{"compound": "Fe3Co", "space_group": "Cmmm", "method": "PET-OMat-S (machine-learned potential)", "mean atomic volume [Å³ per atom]": 11.5}
{"compound": "CsCl-type PuS", "method": "mBEEF", "mean atomic volume [Å³ per atom]": 20.2, "lab value": "PuS (Fm-3m): volume 21.27 Å³/atom (diffraction)"}
{"compound": "C5H9NO3S", "space_group": "P1", "system": "at 4.5 GPa", "method": "r²SCAN+D3(BJ)", "mean atomic volume [Å³ per atom]": 7.6, "lab value": "C5H9NO3S (P1) at ambient pressure: volume 9.70 Å³/atom (298 K, diffraction)"}
{"compound": "FeAg3F7", "space_group": "Cmmm", "method": "PBEsol", "mean atomic volume [Å³ per atom]": 14.0}
{"compound": "V3Ta5", "space_group": "P4/mmm", "system": "+2% biaxial strain in the (001) plane", "method": "r2SCAN", "remark": "doubtful", "strain-induced change in total energy [meV atom⁻¹]": 9.955}
{"compound": "TiSn2S3Se3", "space_group": "R3", "method": "HSE06+D3", "calculated Eg [eV]": 0.75}
{"compound": "Mg2Hg2SSe3", "space_group": "R3m", "system": "+1.5% uniaxial strain along [1-100]", "method": "HSE06", "a-axis length [angstrom]": 4.286, "c-axis lattice parameter [angstrom]": 41.31, "ρ_calc [g/cm3]": 5.510, "avg. NN distance rNN [angstrom]": 2.569, "shortest Se–X distance (X in the first shell) [angstrom]": 2.579, "first-shell Se bond distance (max.) [angstrom]": 2.674}
{"compound": "Ir7In", "space_group": "Fm-3m", "method": "BLYP", "formation energy per atom [eV per atom]": 0.05}
{"compound": "Zr2MnCu", "space_group": "P4/mmm", "system": "P4/mmm order with 33% unlike pairs", "method": "MACE-MPA-0 (machine-learned potential)", "mean atomic volume [Å³ per atom]": 16.9}
{"compound": "Na2HfF6", "space_group": "P-31m", "method": "PET-MAD-S 1.6 (machine-learned potential)", "formation energy per atom [eV per atom]": -3.67}
{"compound": "MnCoC2", "space_group": "Pm", "method": "MS-B86bl", "net spin moment [μ_B/atom]": 0.77}
{"compound": "CoCuO4", "space_group": "Cmmm", "method": "r2SCAN", "formation energy per atom [eV per atom]": -0.66}
{"compound": "Ti4CN3", "space_group": "Cmmm", "system": "+1.6% uniaxial strain along [010], other dimensions held", "method": "PET-OMAD-S (machine-learned potential)", "strain-induced change in total energy [meV atom⁻¹]": 4.100, "axial stress under uniaxial loading (tensile positive) [GPa]": 8.397}
{"compound": "LuCrO4", "space_group": "C2/c", "method": "PBEsol", "remark": "doubtful: it relaxed to a cell whose proportions differ from the given one's by over 8%", "formation energy per atom [eV per atom]": -2.64}
{"compound": "CdCrF6", "space_group": "R-3", "method": "r²SCANh", "calculated Eg [eV]": 2.20}
{"compound": "Eu2InBi5", "space_group": "I4/mmm", "method": "r2SCAN", "remark": "not the ground state", "DOS near EF (about ±0.2 eV) [states/eV per atom]": 0.679, "degree of spin polarisation around EF [%]": 23.00, "G_Hill [GPa]": 12.41, "Young's modulus E in the Hill approximation [GPa]": 34.16, "elastic constant C11 [GPa]": 68.56, "elastic constant C12 [GPa]": 30.12}
{"compound": "GeAt2", "space_group": "P63mc", "system": "on the lattice of SnAt2", "method": "rev-vdW-DF2", "conduction-band effective mass [mₑ]": 0.22}
{"compound": "Ti3PO2", "space_group": "P-3m1", "method": "OFR2", "formation energy per atom [eV per atom]": -1.89}
{"compound": "Co4IrRhSi2", "space_group": "P-4m2", "method": "HSE06", "remark": "doubtful: it relaxed to a cell whose proportions differ from the given one's by over 8%", "calculated Eg [eV]": 0.00}
{"compound": "alpha-Al4SiC4", "system": "-1% biaxial strain in the (0001) plane", "method": "LDA", "calculated Eg [eV]": 1.08, "lab value": "unstrained Al4SiC4 (hexagonal wurtzite-type Al4SiC4, P63mc): band gap 2.5 eV (phase modulated spectroscopic ellipsometry)"}
{"compound": "NiPdIn2", "space_group": "Pmm2", "system": "+1% biaxial strain in the (001) plane", "method": "HSE06", "calculated Eg [eV]": 0.00}
{"compound": "RbPdF6", "space_group": "R-3m", "method": "PBEsol", "formation energy per atom [eV per atom]": -1.61}
{"compound": "Zr4VGe3", "space_group": "I4/mcm", "method": "HSE06", "DOS near EF (about ±0.4 eV) [states/eV per atom]": 0.485}
{"compound": "AlBiO3", "space_group": "C2/m", "method": "mBJ", "remark": "doubtful", "mh* (harmonic average over directions) [mₑ]": 5.744}